Calculated properties

DFT-PBEsol run on CaF2 (Fm-3m), -1.2% biaxial strain in the (001) plane finished: lowest q = 0 optical phonon frequency ν_opt (minus sign if imaginary) = 261.6 cm^-1, average high-frequency dielectric constant = 2.327; vs observed: unstrained CaF2 (Fm-3m): electronic permittivity = 2.05
PBE+D3(BJ) run on Ge3Si3N8 (P-6, hexagonal), +3% [0001] uniaxial strain finished: electron effective mass = 0.40 m_e
vdW-DF2 run on MnLa2Se2Te2, free-standing 2D crystal finished: electron effective mass = 0.94 m_e
DFT-PBE run on indium(III) nitride (P63/mmc, hexagonal) finished: total energy per atom referenced to the wurtzite (B4) structure = 384.5 meV/atom
DFT-PBEsol run on MnSiN2 (Pna21) finished: a = 5.161 Å, lattice parameter b = 6.333 Å, c-axis lattice parameter = 5.080 Å, density ρ = 4.441 g/cm^3, mean nearest-neighbour (NN) spacing = 1.818 Å, minimum distance from Mn to its nearest neighbors = 2.042 Å; vs observed: a = 5.268, b = 6.513, c = 5.074 Å (293 K, powder XRD, on the paper's own axes), density = 4.22 g/cm³ (β-NaFeO2 type, directly measured, not X-ray)
DFT-PBEsol run on Ge11Si (Cm, monoclinic) finished: volume = 22.7 Å³ per atom
PET-OMat-S (machine-learned potential) run on cobalt metal (Fm-3m, cubic) finished: bulk elastic modulus = 169 GPa; vs observed: bulk modulus = 182 GPa (300 K)
rev-vdW-DF2 run on PbSi5C5Sn (P3m1), +0.8% biaxial strain in the (0001) plane finished: volume = 13.9 Å³ per atom
SevenNet-0 (machine-learned potential) run on In2GaAlO6 (Cm, monoclinic) finished: ΔE_f = -1.91 eV/atom
DFT-r2SCAN run on bismuth orthotantalate (Cmmm, orthorhombic) finished: electron effective mass = 0.67 m_e
SevenNet-l3i5 (machine-learned potential) run on Zn7S3Se2Te2 (Imm2, orthorhombic) (remark: without LO-TO splitting) finished: maximum zone-center phonon frequency (no LO-TO splitting) = 292 cm^-1
vdW-DF-cx run on SbB2N3 (Fmm2, orthorhombic), with the lattice vectors of AlB2N3 finished: D(E) averaged from about 0.2 eV below to about 0.2 eV above E_F = 0.276 states/eV per atom